DFT results

Compound; Space group; Functional; Atomic volume [Å3/atom]; observed
TaH2; P63mc, hexagonal; r²SCAN; 7.7; -
Tm2GeI2; R-3m, rhombohedral; vdW-DF-cx; 30.6; -
In3PS2; P3m1, trigonal; r2SCAN+rVV10; 26.1; -
La2Hg6Cd8Zn3; R-3m, rhombohedral; r²SCAN; 21.8; -
Pt2ScTe4I; P3m1, trigonal; r2SCAN+rVV10; 28.3; -
Mg4As2Se; R-3m, rhombohedral; r2SCAN+rVV10; 20.9; -
PrRhAs; I41md, tetragonal; r²SCAN; 21.5; -
NaPH2; Imm2; r²SCAN; 15.4; -
Sc3ZrC3; R3c, rhombohedral; r2SCAN+rVV10; 13.4; -
KPb2SbTe4; C2/m, monoclinic; r2SCAN+rVV10; 34.8; -
MgIrCuSn; F-43m; r2SCAN+rVV10; 15.7; -
TiGa2Ge; I-4m2, tetragonal; r²SCAN; 15.6; -
KNi3InS2; R-3m, rhombohedral; r²SCAN; 20.8; -
Ti4CuGe; I422; r²SCAN; 16.0; -
α-SnO; P4/nmm; HSE; 18.1; volume 17.46 Å³/atom (diffraction)
SnS; R3m, rhombohedral; r2SCAN+rVV10; 24.5; SnS (Pnma): volume 24.54 Å³/atom (diffraction)
CsZnCl3; Immm, orthorhombic; r²SCAN; 32.3; -
SbBO3; Cc, monoclinic; r²SCAN; 15.2; -
Ac2O3; P-3m1, trigonal; HSE; 18.2; volume 18.16 Å³/atom (diffraction)
Gd3TiBi5; P63/mcm; r2SCAN+rVV10; 27.3; -
Pd3Pt5P; Cmcm, orthorhombic; GGA-PBEsol; 14.7; -
SnPSeS2; Pc; r2SCAN+rVV10; 24.3; -
InSb5; P-3m1, trigonal; r2SCAN+rVV10; 28.6; -
SrSeO3; P21/m, monoclinic; r2SCAN+rVV10; 15.0; volume 15.29 Å³/atom (295 K, diffraction)
La4Hf3O12; R-3; r²SCAN; 13.7; -
SbS2; R-3m, rhombohedral; r²SCAN; 24.1; -
Nb4NiSn2Si; I4/mcm; r²SCAN; 17.1; -
CaGeP2; I-42d; r²SCAN; 23.1; -
Li2BiSe2Br; P-3m1; GGA-PBEsol; 22.6; -
LiGaBr4; I-4; r2SCAN+rVV10; 29.7; -
K2LiBF6; Fm-3m, cubic; r²SCAN; 10.9; -
Ca3HgO4; P-3m1, trigonal; r2SCAN+rVV10; 15.1; -